Computed values

## hafnium telluride Hf3Te in I-4
DFT (PBEsol) results
elastic stiffness c33: 213.7 GPa
elastic stiffness c44: 37.51 GPa
isotropic Poisson ratio (VRH): 0.340
longitudinal sound velocity vl (polycrystalline): 3.778 km s⁻¹
S-wave velocity of the polycrystalline material: 1.858 km s⁻¹
θD from the mean sound velocity: 223.6 K

## intermetallic Fe5Co6In in Immm, +0.8% equibiaxial strain in (001)
r2SCAN meta-GGA results
DOS near EF (about ±0.4 eV): 0.261 states/eV per atom
DOS spin polarization near EF: 11.75 %
maximum local spin moment: 3.118 μ_B
energy difference ΔE with respect to the unstrained lattice: 1.905 meV/atom
average in-plane normal stress (+ tensile, − compressive): 3.122 GPa

## AlB2-type PuB2, +3% axial strain in the [0001] direction
DFT-LDA results
remark: not the ground state
net magnetization: 1.15 μ_B/atom

## palladium zinc oxide Pd3ZnO6 in Cmmm, -0.5% axial strain in the [010] direction
HSE06 hybrid DFT results
onset of the high-absorption region (α ≥ 10/μm): 2.690 eV
optical reflectance for 589 nm light: 28.87 %
refractive index n (λ = 589 nm): 3.295
optical extinction coefficient at a wavelength of 589 nm: 0.288
refractive index n (λ = 193 nm): 1.815
optical extinction coefficient at a wavelength of 193 nm: 1.319

## Ba2Sc2P2O in I4/mmm
r2SCAN meta-GGA results
formation energy: -1.91 eV per atom

## Ti4N3O in Cmmm
HSE06 hybrid DFT results
formation energy: -2.03 eV per atom

## AlB2-type ZrB2 in P6/mmm
HSE06 hybrid DFT results
calculated Eg: 0.00 eV

## vanadium oxide VO2 in Fmm2, same cell size and shape as TaO2
SOGGA results
net magnetization: 0.20 μ_B/atom

## Y2ZrIr3 in P4/mmm, -1% biaxial strain in the (001) plane
r2SCAN meta-GGA results
mean atomic volume: 19.1 Å3/atom

## intermetallic PtNi7 in P-6m2, +1.2% equibiaxial strain in (0001)
MEAM (force field) results
energy difference ΔE with respect to the unstrained lattice: 4.000 meV/atom
average in-plane normal stress (+ tensile, − compressive): 4.487 GPa

## KLuO2 in P63/mmc
MACE-MPA-0 (machine-learned potential) results
formation energy: -2.97 eV per atom

## Sr2YTaO6 in P21/c
DSH results
calculated Eg: 6.61 eV
lab value: band gap 4.7 eV (powder, diffuse reflectance)

## intermetallic Ru3Co3Ni in I4mm, -3% equibiaxial strain in (001)
DFT (PBEsol) results
mean atomic volume: 11.3 Å3/atom

## intermetallic V2Au2Al3Ga in Fmmm, same cell size and shape as Ti2Au2Al3Ga
r2SCAN meta-GGA results
mean nearest-neighbor separation: 2.775 angstrom
⟨d⟩ from the V site to its 12 NNs: 2.814 angstrom

## zinc hafnium oxide ZnHfO3 in R-3
WC results
formation energy: -2.76 eV per atom

## V4Te3Se5 in Pm
DFT (PBEsol) results
mean atomic volume: 19.8 Å3/atom

## Cr4Co2CAs in P-3m1
DFT-LDA results
remark: doubtful: it includes the strain energy of another functional's geometry
formation energy: 0.19 eV per atom

## intermetallic YNi2Ga in P63/mmc, -1.5% equibiaxial strain in (0001)
BEEF-vdW results
mean atomic volume: 16.4 Å3/atom

## intermetallic V5ReFe4 in P4/mmm
rVV10 results
remark: without LO-TO splitting
highest optical phonon frequency at Γ: 315 cm-1

## Zn2OCl2 in Fddd, +0.5% axial strain in the [001] direction
DFT-LDA results
calculated Eg (direct): 2.485 eV

## calcium lanthanum manganese arsenide CaLaMn4As4 in P4/mmm
r2SCAN meta-GGA results
formation energy: -0.78 eV per atom

## intermetallic ZnNi5 in Cmmm, uniaxial [100] strain of +3%, laterally clamped
PBEsol+DMFT results
max. long-lived d moment (PM state): 0.267 μ_B
maximum short-time (τ = 0) d-shell moment: 1.017 μ_B
quasiparticle mass renormalization: 2.147

## intermetallic Ru6Pt6CuNi3 in Fmm2
r2SCAN meta-GGA results
formation energy: 0.10 eV per atom

## BaAu2Ge in P63/mmc
HSE06 hybrid DFT results
calculated Eg: 0.00 eV